First-principles data

At the r²SCAN level, CsLiI₂ (P-3m1, #164) shows a volume of 40.6 Å³ per atom.

At the vdW-DF-C09 level, MoSeTe (Pm, #6) (-0.8% biaxial strain in the (001) plane) shows a volume of 22.7 Å³ per atom.

According to PBE, PbCdS₂ (Cm, #8) (-0.75% uniaxial strain along [001]) has a volume of 23.7 Å³ per atom.

At the MACE-MPA-0 (machine-learned potential) level, Pb₂ZrGeN₄ (Cm, #8) (at 10 GPa) shows a volume of 15.0 Å³ per atom.

According to PBE, Mo₃Fe₃AlGe (Pm, #6) has a volume of 13.9 Å³ per atom.

At the r²SCAN level, Ge₅SiN₈ (I-4, #82) shows a volume of 11.0 Å³ per atom.

According to PET-OMat-S+D3(BJ) (machine-learned potential), AuAlSe₂ (Pmn2₁, #31) has a volume of 23.2 Å³ per atom.

At the PET-OMat-S (machine-learned potential) level, Li2TaNbO6 (R3) shows a volume of 10.9 Å³ per atom.

At the PBE level, Ga₂AlSb₃ (Imm2, #44) shows a volume of 30.0 Å³ per atom.

At the rev-vdW-DF2 level, PtReTe₄ (P2/m, #10) shows a volume of 25.5 Å³ per atom.

According to PBEsol, Mg2Cd3S4Se (R3m) has a volume of 24.8 Å³ per atom.

According to PBEsol, TaVO₅ (Pmn2₁, #31) has a volume of 12.9 Å³ per atom. When TaVO5 (Pnma) is measured, the volume is 16.19 Å³/atom (diffraction).

At the PBE level, CSi₃ (Pmma, #51) shows a volume of 15.8 Å³ per atom.

At the LDA level, Na₂Bi₂S₃Se (Imm2, #44) (+1.6% uniaxial strain along [001]) shows a volume of 23.4 Å³ per atom.

At the r²SCAN level, MgGeN₂ (R3m, #160) (+0.8% biaxial strain in the (0001) plane) shows a volume of 12.1 Å³ per atom.

At the GFN1-xTB (tight binding) level, LiMo₃S₆ (P-3m1, #164) (at 1.5 GPa) shows a volume of 15.8 Å³ per atom.

According to LDA, CuGeSb₂S₅ (P3m1, #156) (+1% biaxial strain in the (0001) plane) has a volume of 19.6 Å³ per atom.

According to PBE, Ge₂C₃ (R-3m, #166) has a volume of 11.1 Å³ per atom.

According to PET-MAD-S 1.6 (machine-learned potential), CdZn2S3 (P3m1) (+1.2% biaxial strain in the (0001) plane) has a volume of 21.7 Å³ per atom.

According to PBE, Si2CGe (P-4m2) has a volume of 15.4 Å³ per atom.

At the r²SCAN level, PtGa₄ (Ccce, #68) (remark: doubtful: this method may have relaxed the cell to another structure than the given one) shows a volume of 18.3 Å³ per atom.

According to PBEsol, Cs2TeCl3Br3 (R3m) has a volume of 33.7 Å³ per atom.

According to GFN1-xTB (tight binding), B₆N₅P (Cm, #8) (+1.2% biaxial strain in the (001) plane) has a volume of 7.0 Å³ per atom.

At the PET-MAD-S 1.6 (machine-learned potential) level, Ag₃Al₄ (Amm2, #38) shows a volume of 16.8 Å³ per atom.

At the LDA level, In₂TeSe (R3m, #160) shows a volume of 31.1 Å³ per atom.

At the PBE level, MgCdZnO3 (P3m1) shows a volume of 13.7 Å³ per atom.

According to SevenNet-0 (machine-learned potential), Cs2IBr (P4/mmm) has a volume of 47.4 Å³ per atom.

At the PBEsol level, W₂Mo (P-3m1, #164) (+0.75% biaxial strain in the (0001) plane) shows a volume of 15.7 Å³ per atom.

At the MACE-MPA-0 (machine-learned potential) level, ZrTi₇N₈ (P2/m, #10) shows a volume of 9.9 Å³ per atom.

At the LDA level, InAlAsSb (P3m1, #156) shows a volume of 28.2 Å³ per atom.

According to optB88-vdW, Sn₄As₃ (R-3m, #166) (+1.2% uniaxial strain along [1-100]) has a volume of 27.8 Å³ per atom. Experiment gives unstrained Sn4As3 (R-3m) a volume of 24.76 Å³/atom (diffraction).

According to PBEsol, CrFeBi₂ (P-3m1, #164) has a volume of 20.2 Å³ per atom.